Volume: calculated and measured

C15 ZrMo2 (Fd-3m): calculated: MACE-MPA-0 (a learned potential that was trained on PBE), at its own relaxed structure and not DFT's 18.33 Å³/atom; PBE0 18.03 Å³/atom; hybrid DFT (HSE06) 17.92 Å³/atom; DFT (PBEsol) 17.81 Å³/atom; rVV10 18.75 Å³/atom; PBEsol, at 300 K with vibrations, on the crystal relaxed again in that 17.91 Å³/atom; DFT (r2SCAN) 18.27 Å³/atom; DFT (PBE) 18.38 Å³/atom | expt.: 18.15 Å³/atom (diffraction); 18.36 Å³/atom (diffraction); 18.20 Å³/atom (diffraction)
Co23B6 (Fm-3m): calculated: DFT (r2SCAN) 9.62 Å³/atom | expt.: 9.87 Å³/atom (diffraction)
fluorite-type AmO2: calculated: hybrid DFT (HSE06) 12.94 Å³/atom; DFT (r2SCAN) 12.93 Å³/atom; DFT (PBEsol) 12.54 Å³/atom; LDA+U 12.73 Å³/atom; HSE12 12.93 Å³/atom; r²SCAN-L 13 Å³/atom; PBEsol+U 13.1 Å³/atom | expt.: 12.95 Å³/atom (diffraction)
thio-LISICON Li4GeS4: calculated: optB86b-vdW 18.5 Å³/atom; DFT (LDA) 17.43 Å³/atom; revPBE 19.76 Å³/atom; HSEsol 18.13 Å³/atom; DFT (PBEsol) 18.25 Å³/atom; BLYP 19.89 Å³/atom; DFT (PBE) 18.97 Å³/atom; DFT (r2SCAN) 18.67 Å³/atom | expt.: 18.59 Å³/atom (diffraction)
Nb3Sb (Pm-3n): calculated: DFT (PBE) 18.53 Å³/atom; PET-MAD-S 1.6 (machine-learned potential) 18.51 Å³/atom; DFT (LDA) 17.6 Å³/atom; optB88-vdW 18.9 Å³/atom; PW91 18.47 Å³/atom; hybrid DFT (HSE06) 18.14 Å³/atom; rSCAN 18.57 Å³/atom; DFT (PBEsol) 17.95 Å³/atom | expt.: 18.24 Å³/atom (diffraction)
Cs2CrO4 (Pnma): calculated: DFT (PBEsol) 20.69 Å³/atom; DFT (r2SCAN) 21.31 Å³/atom; hybrid DFT (HSE06) 21.94 Å³/atom; DFT (PBE) 22.56 Å³/atom; SCAN 21.03 Å³/atom; DFT (LDA) 19.23 Å³/atom; PBE+U 22.58 Å³/atom; vdW-DF3-opt2 20.71 Å³/atom | expt.: 20.71 Å³/atom (diffraction)
NaFe2Mo3O12 (P-1): calculated: r²SCAN+U 14.48 Å³/atom | expt.: 14.37 Å³/atom (293 K, diffraction); 14.33 Å³/atom (293 K, diffraction)
K2CO3 (P21/c): calculated: PET-MAD-S 1.6 (machine-learned potential) 15.51 Å³/atom; DFT (PBEsol) 15.7 Å³/atom; DFT (r2SCAN) 15.5 Å³/atom; r²SCAN+rVV10 15.03 Å³/atom; r²SCANh 15.45 Å³/atom | expt.: 15.66 Å³/atom (diffraction)
SiCH4Br (Pbca): calculated: r²SCAN+rVV10 13.66 Å³/atom; HSEsol 14.8 Å³/atom | expt.: 14.41 Å³/atom (195 K, diffraction)
SbTe2F6 (P-1): calculated: HSE06+D3 18.73 Å³/atom; r²SCAN+rVV10 18.49 Å³/atom | expt.: 19.62 Å³/atom (diffraction)
La2Zn17 (R-3m): calculated: DFT (r2SCAN) 16.28 Å³/atom; PET-OMat-S (machine-learned potential) 16.95 Å³/atom; MACE-MPA-0 (machine-learned potential) 16.84 Å³/atom; DFT (PBEsol) 15.92 Å³/atom; DFT (PBE) 16.89 Å³/atom; SevenNet-0 (machine-learned potential) 16.98 Å³/atom | expt.: 16.89 Å³/atom (diffraction)
Li5ReO6 (P3112): calculated: DFT (r2SCAN) 8.53 Å³/atom | expt.: 8.62 Å³/atom (diffraction)
C5H13NO (P21/c): calculated: r²SCAN+rVV10 7.4 Å³/atom | expt.: 8.20 Å³/atom (205 K, diffraction)
Ti6O (P-31m): calculated: MACE-MPA-0 (machine-learned potential) 15.19 Å³/atom; DFT (LDA) 14.37 Å³/atom; PET-OMat-S (machine-learned potential) 15.38 Å³/atom; hybrid DFT (HSE06) 15.04 Å³/atom; DFT (r2SCAN) 15.23 Å³/atom; PET-MAD-S 1.6 (machine-learned potential) 15.37 Å³/atom; TPSS 15.03 Å³/atom; DFT (PBEsol) 14.81 Å³/atom | expt.: 15.43 Å³/atom (diffraction)
Na4B2O5 (C2/c): calculated: DFT (PBE) 11.81 Å³/atom; MACE-MPA-0 (machine-learned potential) 11.93 Å³/atom; PET-MAD-S 1.6 (machine-learned potential) 11.14 Å³/atom; the RPA on the volume (on PBEsol's orbitals) 11.28 Å³/atom; hybrid DFT (HSE06) 12.97 Å³/atom; DFT (r2SCAN) 11.18 Å³/atom | expt.: 11.42 Å³/atom (diffraction)
C2H6TeI2 (C2/c): calculated: DFT (r2SCAN) 19.8 Å³/atom; r²SCAN+rVV10 18.15 Å³/atom | expt.: 18.22 Å³/atom (120 K, diffraction)